Simulation summary

- wurtzite GaP (space group P63mc): HSE06@PBE calculated minimum direct band gap 2.032 eV [experiment: GaP (wurtzite, P63mc): band gap = 2.13 eV (nanostructure, 4 K)]
- GeBi2STe3, two-dimensional (2D) nanosheet: HSE06@PBE (remark: doubtful) electron affinity χ 4.7 eV
- As2Sb2SeTe5, two-dimensional (2D) nanosheet: HSE06 hybrid DFT calculated minimum direct band gap 0.806 eV
- Fe2Ni4GeSi (space group P4/mmm): DFT-LDA DOS near EF (about ±0.2 eV) 1.192 states/eV per atom, spin polarization near EF -58.31 %, maximum local spin moment 2.087 μ_B
- Bi2Sb2Se3Te3 (space group R3m), ε = +2% along [11-20], all other strain components zero: PET-OMAD-S+D3(BJ) (machine-learned potential) energy difference ΔE with respect to the unstrained lattice 2.595 meV per atom, uniaxial stress σ (positive in tension) 1.427 GPa
- Sn3TiS4Se4 (space group P-3m1): rev-vdW-DF2 cell volume per atom 24 Å^3/atom
- K2CdF2I2 (space group P4/mmm): rev-vdW-DF2 calculated minimum direct band gap 2.533 eV
- TiNiSi4 (space group P2/c), pressure: 2.5 GPa: DFT (PBEsol) lattice parameter a 5.688 Å, unit-cell parameter b 4.521 Å, lattice parameter c 5.990 Å, crystallographic density Dx 4.722 g/cm3, mean nearest-neighbor separation 2.412 Å, shortest Ti–neighbor distance in the first coordination shell 2.560 Å
- ZrCu2Au (space group Fm-3m): MACE-MPA-0 (machine-learned potential) E_form -0.3 eV atom⁻¹
- Be2SbI (space group P3m1): DFT-LDA (remark: doubtful; without LO-TO splitting) ω_max(Γ) 635 1/cm
- WMoCo6 (space group P-6m2), -1% uniaxial strain along [11-20]: EAM (force field) cell volume per atom 12 Å^3/atom
- GeSb2Se4, two-dimensional (2D) nanosheet: HSE03 (remark: doubtful: the step to a band edge, which was taken from another method's bands, may not hold here) calculated Eg 0.4 eV
- ZrTiSi4 (space group Amm2), ε_biax = +1% in the (001) plane: PET-MAD-S 1.6 (machine-learned potential) cell volume per atom 16 Å^3/atom
- Ga4As3P (space group P-43m): PET-OMat-S+D3(BJ) (machine-learned potential) (remark: without LO-TO splitting) ω_max(Γ) 336 1/cm
- cubic SrTiO3 (space group Pm-3m): HSE06 hybrid DFT calculated Eg 3.3 eV [experiment: band gap = 3.3 eV (perovskite)]
- NbMnC (space group Pnc2): DFT (PBEsol) frequency of the lowest Γ-point optical mode (negative values denote imaginary frequencies) 97.92 1/cm
- ScAlO3 (space group P6_3/mmc): r2SCAN meta-GGA cell volume per atom 10 Å^3/atom [experiment: ScAlO3 (Pnma): volume = 9.30 Å³/atom (diffraction)]
- GeTe, two-dimensional (2D) nanosheet: DFT (PBEsol) electron affinity χ 3.5 eV
- PbCl2, two-dimensional (2D) nanosheet: DFT-LDA E_vac − E_VBM 7.3 eV
- IrCu (space group P4/mmm): r²SCAN+rVV10 cell volume per atom 13 Å^3/atom
- Nb3WC4 (space group Pm-3m): revPBE (remark: doubtful) DOS near EF (about ±0.2 eV) 0.384 states/eV per atom
- MgZnO2 (space group P3m1), +3% [11-20] uniaxial strain: r2SCAN meta-GGA frequency of the lowest Γ-point optical mode (negative values denote imaginary frequencies) 135.9 1/cm, average high-frequency dielectric constant 3.455, long-wavelength refractive index n∞ averaged over polarisation directions 1.859
- HfZr3Si4 (space group Pm), +3.6% shear deformation between [100] and [010]: vdW-DF-cx DOS near EF (about ±0.2 eV) 0.255 states/eV per atom, energy difference ΔE with respect to the unstrained lattice 5.766 meV per atom, shear stress component 2.945 GPa
- Ti3Co2Al2 (space group C2/m), ε_biax = -1.5% in the (001) plane: DFT (PBEsol) DOS near EF (about ±0.2 eV) 0.874 states/eV per atom, energy difference ΔE with respect to the unstrained lattice 3.750 meV per atom, average in-plane normal stress (+ tensile, − compressive) -2.914 GPa